compound	symmetry	system	experiment	method	remark	result
triclinic RhBi2	-	-	a = 6.743, b = 7.03, c = 7.067 Å (295 K, X-ray diffraction, on the paper's own axes); RhBi2 (β): density 11.4 g/cm³ (X-ray)	r2SCAN	-	lattice parameter a 6.899 Å; length of lattice vector b 7.110 Å; c 7.130 Å; density ρ 10.94 g/cm³; ⟨dNN⟩ 2.757 Å; shortest interatomic distance 2.710 Å
cryolite-type Na3NiF6	-	Cl at the F position (site 2 of 3), 1 in every 24 substituted	-	HSE06	doubtful: the cells may differ in a second way, such as a distortion that only some of them made, so their differences needn't come from the stated change	lattice parameter a 5.515 Å; length of lattice vector b 5.763 Å; c 9.608 Å; ⟨dNN⟩ at the dopant site 2.173 Å
In2Al3As4Bi	I-4m2	-	-	r2SCAN	-	lattice parameter a 4.225 Å; c 29.91 Å; density ρ 5.096 g/cm³; ⟨dNN⟩ 2.543 Å; mean separation ⟨d⟩ between aluminum and its 4 closest neighbors 2.560 Å
SnGe6S3Te4	Cm	N at the S position (next to 3 Ge), 1 in every 6 substituted	-	PBEsol	-	lattice parameter a 7.104 Å; length of lattice vector b 27.19 Å; c 4.155 Å; mean dopant-site bond length (CN = 3) 1.922 Å; relative change in volume per atom -1.899 %
Heusler TiCu2Al	-	Nb at the Cu position, 1 in every 16 substituted	-	r2SCAN	-	lattice parameter a 6.024 Å; mean dopant-site bond length (CN = 8) 2.666 Å; relative change in volume per atom 2.199 %
CaMg5Sc4	P4/mmm	-	-	r2SCAN	-	lattice parameter a 3.645 Å; c 18.61 Å
SrCuO2	Cmcm	Fe substituting for Cu, 1 in 8	-	r2SCAN	-	lattice parameter a 3.597 Å; length of lattice vector b 16.15 Å; c 3.946 Å; mean dopant-site bond length (CN = 4) 1.853 Å; relative change in volume per atom 0.574 %
Ba3CrN3	P63/m	-	a = 8.201, c = 5.497 Å (single crystal, single-crystal X-ray diffraction)	r2SCAN	-	lattice parameter a 8.339 Å; c 5.446 Å